Calculated properties

formula; space group; system; theory; result; experiment
trigonal CrSSe; P3m1; +1% biaxial strain in the (0001) plane; rev-vdW-DF2; net magnetic moment μ 0.72 μB per atom; -
cubic BaFeO₃; -; -; DFT-PBE; net magnetic moment μ 0.70 μB per atom; saturation moment per atom 0.7 μB (cubic perovskite, powder, in a saturating field, magnetisation)
ZnTe; F-43m; -; PET-OMAD-S+D3(BJ) (machine-learned potential); volume per atom 27.0 Å^3/atom; volume 28.08 Å³/atom (diffraction)
trigonal InAl₂P₃; P3m1; at 6 GPa; DFT-PBE; "lowest optical-branch frequency at the BZ center (negative for an imaginary mode) 56.21 1/cm; ⟨ε∞⟩ 8.696"; -